DFT results

Task: estimate the PBEsol result for Cs2Pt3S2Se2 (Fmm2) (ε_[100] = +3%, uniaxial).
Answer: lattice parameter a 6.703 Å, b lattice parameter 10.94 Å, unit-cell parameter c 13.61 Å, mass density 7.143 g/cm^3, mean NN distance 2.660 Å and shortest Pt–X distance (X in the first shell) 2.342 Å

Q: What does r2SCAN give for Pb2TiBiO6 (lead titanium bismuth oxide) (Fm-3m) (remark: doubtful: it includes the strain energy of another functional's geometry)?
A: The E_form is -1.76 eV atom⁻¹.

Task: estimate the PBEsol result for RuNiGe2 (ruthenium nickel germanide) (P4/mmm) (-1.5% biaxial strain parallel to (001)).
Answer: electronic DOS in a window of about ±0.2 eV centered on the Fermi energy 0.480 states/eV per atom

Task: estimate the PBEsol result for BaFe2HfO6 (barium iron hafnium oxide) (R32).
Answer: electronic DOS in a window of about ±0.2 eV centered on the Fermi energy 0.448 states/eV per atom, spin polarization around the Fermi energy -60.71 % and largest on-site spin moment 2.654 μB

Task: estimate the SevenNet-l3i5 (machine-learned potential) result for YLuAl2O6 (P21/c).
Answer: cell volume per atom 12.2 Å³/atom

Q: What does WC give for HfTi2N3 (hafnium titanium nitride) (I4/mmm) (remark: doubtful: it includes the strain energy of another functional's geometry)?
A: The E_form is -1.86 eV atom⁻¹.

Q: What does PBE give for TiSiO4 (C2) (under an applied pressure of 12 GPa)?
A: The cell volume per atom is 12.6 Å³/atom.

Q: What does r2SCAN+D3(BJ) give for GeSi3C6 (Cm) (+2.4% (010) biaxial strain, out-of-plane dimension fixed)?
A: The electronic DOS in a window of about ±0.2 eV centered on the Fermi energy is 0.119 states/eV per atom.

Task: estimate the PBEsol result for MgO (Fm-3m) (remark: without LO-TO splitting).
Answer: highest phonon wavenumber at q = 0 (without LO–TO splitting) 393 1/cm
As measured, it has a highest zone-centre phonon of 396 cm⁻¹ (rocksalt, single crystal, 300 K, infrared spectroscopic ellipsometry).

Task: estimate the GW (G0W0 from PBE) result for Ge3Si5 (P3m1) (-1% biaxial strain parallel to (0001)).
Answer: theoretical band gap Eg 0.67 eV

Q: What does LDA give for Sr2YRuO6 (strontium yttrium ruthenium oxide) (R-3)?
A: The total magnetic moment per atom is 0.29 μB/atom.

Q: What does PET-MAD-S 1.6 (machine-learned potential) give for Ti2V2Si3Ge (Pm)?
A: The cell volume per atom is 14.2 Å³/atom.

Q: What does PET-OMAD-S+D3(BJ) (machine-learned potential) give for Mo2S3Se (P3m1)?
A: The cell volume per atom is 16.8 Å³/atom.

Q: What does PBE give for Ti4C3N (Pm-3m) (+3% uniaxial strain along [001], other dimensions held)?
A: The electronic DOS in a window of about ±0.2 eV centered on the Fermi energy is 0.226 states/eV per atom.

Task: estimate the HSE06 result for KLaTi2O6 (P4/mmm) (on the lattice of KLaHf2O6).
Answer: theoretical band gap Eg 2.89 eV

Task: estimate the PBEsol result for the La-Zn compound LaZn (Pm-3m).
Answer: electronic DOS in a window of about ±0.2 eV centered on the Fermi energy 0.994 states/eV per atom, mean Fermi velocity ⟨vF⟩ 4.451 10⁵ m/s, Drude plasma energy ħω_p averaged over directions 5.116 eV and (ρλ)_avg over directions 10.69 10⁻¹⁶ Ω m²